DFT results

According to HSE06, a neutral Br vacancy (site 1 of 2) in WTlOBr4 in C2/m (28-atom cell) has an electronic DOS in a window of about ±0.4 eV centered on the Fermi energy of 0.411 states/eV per atom. At the optB86b-vdW level, MgMnGe in P4/nmm, tetragonal shows an electronic DOS in a window of about ±0.2 eV centered on the Fermi energy of 0.562 states/eV per atom, a DOS spin polarization near EF of -12.22 % and a maximum local spin moment of 1.986 μB. In the lab, it shows an ordered moment of 3.3 μB (for Mn, give or take 0.1, if the moments lie in the basal plane, at 2 K, by neutron diffraction). At the BEEF-vdW level, Ag3TaSSe3 in R3m shows an average volume per atom of 31.2 A^3/atom. According to HSE06, the (010) face of LiSeAsS in Cm, monoclinic (7.9 Å thick film) has a computed minimum direct energy gap of 1.284 eV.